URhAl (P-62m): theory against experiment

Volume: calculated: PET-OMat-S (machine-learned potential) 18.67 Å³/atom; PBEsol 17.91 Å³/atom; r2SCAN 18.9 Å³/atom; N12 18.42 Å³/atom | expt.: 18.79 Å³/atom (diffraction)
Net moment: calculated: optB88-vdW 0.613 μB/atom; r2SCAN 0 μB/atom; TM 0.656 μB/atom; WC 0.595 μB/atom; LDA+SOC 0.389 μB/atom; PBEsol+SOC 0.474 μB/atom; HISS 0.742 μB/atom; HSE06 0.752 μB/atom; LDA 0.536 μB/atom; PBEsol 0.592 μB/atom; N12 0.664 μB/atom | expt.: 0.35 μB (saturation moment per atom, single crystal, 2 K, SQUID magnetometry)
Lattice constant a: calculated: PBEsol 6.709 Å | expt.: 6.965 Å; 6.965 Å (ZrNiAl type); 6.97 Å (295 K); 6.981 Å (diffraction)
Band gap: calculated: TM 0.00 eV; PBEsol 0.00 eV; N12 0.00 eV; PBEsol+SOC 0.00 eV; HISS 0.00 eV; HSE06 0.00 eV; r2SCAN 0.00 eV; LDA+SOC 0.00 eV; WC 0.00 eV; optB88-vdW 0.00 eV; LDA 0.00 eV | expt.: 0 eV (a metal, no gap)
Lattice constant c: calculated: PBEsol 4.135 Å | expt.: 4.019 Å (ZrNiAl type); 4.021 Å (295 K); 4.006 Å (diffraction); 4.019 Å